## RaCd2As2 (P-3m1), silicon atom occupying an arsenic lattice site, 8.33% Si doping
HSE06 results
theoretical widest band gap in the vicinity of the Fermi level: 0.524 eV
theoretical HOMO-LUMO gap: 0.000 eV

## (100)-oriented ordered Cd0.8Hg0.2S0.2Se0.8 surface (Imm2), 6.4 Å thick film
HISS results
electron affinity: 4.02 eV

## MgZn2-type Mg2Eu
r2SCAN results
V/N: 29.2 Å³/atom
lab value: volume = 30.59 Å³/atom (diffraction)

## BaYCu2Ge2 (P-3m1), neutral Y vacancy, 24-atom cell, from the pure elements
r2SCAN results
formation enthalpy: 4.15 eV